Simulation summary

Compound & Space group & Case & Theory & Remark & Result & expt. \\
\hline
Ga$_3$P$_2$As & P3m1, no. 156 & - & PBEsol & - & Debye characteristic temperature from elastic data 394.9 K & - \\
tantalum disulphide (TaS$_2$) & - & sheet, at the lattice parameters of TaSe$_2$ & r2SCAN & - & density of states N(E) averaged over approximately E$_F$ ± 0.2 eV 0.844 states/eV per atom & - \\
bismuth antimonate (BiSbO$_4$) & Cmmm, no. 65 & - & PBEsol & - & static dielectric constant κ 21.9 & BiSbO4 (C2/c): static permittivity = 20.1 (powder, dielectric measurement at 1 MHz) \\
GeO2 & Fddd & - & PBEsol & doubtful & directionally averaged hole effective mass (harmonic mean) 2.434 mₑ & - \\
wurtzite InN & P63mc & - & MACE-MPA-0 (machine-learned potential) & - & volume per atom 16.2 Å³/atom & volume = 15.39 Å³/atom (diffraction) \\
WV$_2$RuO$_{10}$ & Pmn2$_1$, no. 31 & biaxial ε$_∥$ = +1%, (001) plane & PBE & - & strain energy per atom 1.265 meV per atom; average in-plane stress (σ$_{xx}$ + σ$_{yy}$)/2 (tensile > 0) 1.333 GPa & - \\
MoSSe & P3m1, no. 156 & - & PBE+D3(BJ) & - & ρ 6.213 g cm⁻³; average distance from each atom to its closest neighbor 2.454 Å; a-axis length 3.211 Å; c-axis lattice parameter 24.78 Å & MoSSe (P3m1): a = 3.25 Å (film, 1 layer, 13 K, STM height profile) \\
Ge$_2$TaAsTe$_5$ & P3m1, no. 156 & - & rev-vdW-DF2 & - & E$_{form}$ -0.03 eV per atom & - \\
NiPtZr$_2$Si$_2$ & P2$_1$/m, no. 11 & - & PBEsol & - & ρ 8.880 g cm⁻³; average distance from each atom to its closest neighbor 2.499 Å; a-axis length 6.508 Å; lattice constant b 3.837 Å; c-axis lattice parameter 7.375 Å; angle between the a and c axes of the conventional cell 90.79 deg & - \\
MnPdCoFe & Pmmm, no. 47 & - & PBEsol & - & density of states N(E) averaged over approximately E$_F$ ± 0.2 eV 1.590 states/eV per atom; average Fermi velocity 2.531 10⁵ m/s; spin polarisation near the Fermi level 20.60 %; max. atomic spin moment m$_s$ 2.170 Bohr magnetons & - \\
NbHf$_3$O$_8$ & P$\bar{4}$m2, no. 115 & - & optB88-vdW & doubtful & density of states N(E) averaged over approximately E$_F$ ± 0.4 eV 0.260 states/eV per atom & - \\
SnSiO$_4$ & Cmmm, no. 65 & Pm-ordered, unlike-pair fraction 67% & PBEsol & - & total-energy difference E − E(ordered Pmn21) -9.664 meV per atom & - \\
CrNbF6 & I4/mmm & +4.5% biaxial strain in the (001) plane & r2SCAN & - & net magnetization 0.38 μ_B/atom & - \\
iron(III) oxyfluoride (FeOF) & Pmn2$_1$, no. 31 & -3.6% biaxial (001) strain at constant perpendicular cell length & PBEsol & - & net magnetization 0.00 μ_B/atom & - \\
CuAu-ordered CuInS2 & P-4m2 & +1% uniaxial strain along [100] & PBEsol & - & strain energy per atom 0.455 meV per atom; axial stress under uniaxial loading (tensile positive) 0.787 GPa & - \\
Sn2C3Si3 & R3m & - & PBEsol & - & E$_{form}$ 1.13 eV per atom & - \\